Calculated properties

Calculations on Mg7Si4O14(OH)2 (C2, No. 5) with r2SCAN+D3 yield a bulk modulus B0 of 152 GPa. Measurements on Mg1.75SiH0.5O4 (alloy, hydrous wadsleyite, Imma) find a bulk modulus of 153 GPa (single crystal, 298 K, K0' fixed at 4, X-ray diffraction).

Calculations on kagome metal CsTi3Bi5 with r2SCAN, Reuss's bound, as under hydrostatic pressure yield a bulk modulus B0 of 18 GPa.

Calculations on NaVSi2O6 (C2/c) with RPBE yield a bulk modulus B0 of 106 GPa. Measurements on it find a bulk modulus of 114.7 GPa (single crystal, single-crystal XRD in diamond-anvil cell to 11 GPa).

With PBEsol, we obtain for rock-salt HfN (Fm-3m) a bulk modulus B0 of 286 GPa. As measured, it has a bulk modulus of 260 GPa.